Formula  Space group  Case  Method  Atomic volume [A^3/atom]  expt.
zinc-blende GaP  -  -  GFN1-xTB (tight binding)  22.5  volume 20.24 Å³/atom (diffraction)
TaW2  P-3m1  -  DFT-r2SCAN  16.5  -
GeS  R3m  -  PET-OMat-S (machine-learned potential)  21.1  GeS (Pnma): volume 20.48 Å³/atom (diffraction)
body-centered cubic Na  -  -  DFT-r2SCAN  37.7  volume 39.49 Å³/atom (293 K, diffraction)
Ti2RuCu  P4mm  -  r²SCAN+D3(BJ)  14.1  -
hexagonal InN  -  -  r²SCAN+rVV10  15.5  volume 15.39 Å³/atom (diffraction)
Y2InCu3O6  C2/m  -  DFT-PBEsol  14.7  -
zinc-blende CdSe  -  -  DFT-PBEsol  28.2  CdSe (P63mc): volume 28.05 Å³/atom (diffraction)
WMoC  R3m  -  PW91  12.5  -
shandite-type Ni3Sn2S2  R-3m  -2.4% uniaxial strain along [0001]  MACE-MPA-0 (machine-learned potential)  16.3  unstrained Ni3Sn2S2 (R-3m): volume 16.25 Å³/atom (diffraction)
Hf2CSn MAX phase  P63/mmc  -  DFT-r2SCAN  17.3  -
BaSr3S4  Pm-3m  -  PET-OMAD-S (machine-learned potential)  28.1  -
TiMoN2  Imm2  -0.8% biaxial strain in the (001) plane  DFT-PBE  9.8  -
HfTiSi2  P4/mmm  -  PET-OMat-S (machine-learned potential)  18.0  -
α-Al  -  -1% biaxial strain in the (110) plane  MEAM (force field)  16.4  unstrained Al (Fm-3m): volume 16.41 Å³/atom (diffraction)
zinc-blende InP  F-43m  at 4 GPa  rSCAN  24.4  InP (F-43m) at ambient pressure: volume 25.27 Å³/atom (diffraction)
cubic AlP  -  +2.4% biaxial strain in the (001) plane  DFT-r2SCAN  21.0  -
Sc4Se3N  Pm-3m  -  DFT-PBEsol  17.6  -
antifluorite Mg2Sn  Fm-3m  +1.5% biaxial strain in the (001) plane  DFT-PBEsol  26.1  unstrained Mg2Sn (Fm-3m): volume 25.80 Å³/atom (diffraction)
RhNiAl2  P4/mmm  -  DFT-PBEsol  12.5  -
vacancy-ordered double perovskite Rb2SnCl6  Fm-3m  -  DFT-r2SCAN  29.1  volume 28.94 Å³/atom (diffraction)
6H-SiC  P63mc  started as P63mc (form 1)  RPBE  10.7  volume 10.36 Å³/atom (6-layer polytype, diffraction)
TaN  P-62m  -  DFT-PBEsol  11.2  volume 11.34 Å³/atom (diffraction)
hexagonal La2O3  P-3m1  -  DFT-PBEsol  16.0  La2O3 (Ia-3): volume 18.62 Å³/atom (diffraction)